[SevenNet-l3i5 (machine-learned potential)] Mg7La [P4/mmm], +2% biaxial strain in the (001) plane, other dimensions held: energy relative to the unstrained cell = 4.654 meV/atom, mean in-plane stress, positive in tension = 1.406 GPa
[HSE06] MgZnAsCl, 2D sheet, in-plane ε_xx = ε_yy = +0.5% (remark: doubtful): ionization energy = 5.16 eV
[vdW-DF] RuNi2Pb [No. 225]: energy of formation = 0.51 eV/atom
[PET-MAD-S 1.6 (machine-learned potential)] Al5GaAs6 [P31m]: shear modulus (Hill average) = 39.69 GPa, Young's modulus (Hill average) = 99.74 GPa, elastic constant C11 = 127.4 GPa, elastic constant C12 = 45.92 GPa, elastic constant C13 = 30.21 GPa, elastic constant C33 = 146.8 GPa
[LDA] ZrTiSi2 [No. 26], +1% [100] uniaxial strain: lattice constant a = 3.715 Å, lattice constant b = 5.104 Å, lattice constant c = 6.669 Å, density = 5.128 g/cm³, mean distance to the nearest neighbour = 2.522 Å, shortest distance from Zr to its first shell of neighbours = 2.614 Å
[PBEsol] perite (PbBiO2Cl): volume = 19.1 Å³/atom; vs experimental value: volume = 19.49 Å³/atom (diffraction)
[PBE] Sn3SiO8 [No. 148], same cell size and shape as Sn3GeO8 (remark: without LO-TO splitting): top optical phonon = 648 cm-1
[LDA] SnGe3 [No. 186], +3% [0001] uniaxial strain: density of states within about 0.2 eV of the Fermi level = 0.092 states/eV per atom, energy relative to the unstrained cell = 8.244 meV/atom, uniaxial stress, positive in tension = 3.414 GPa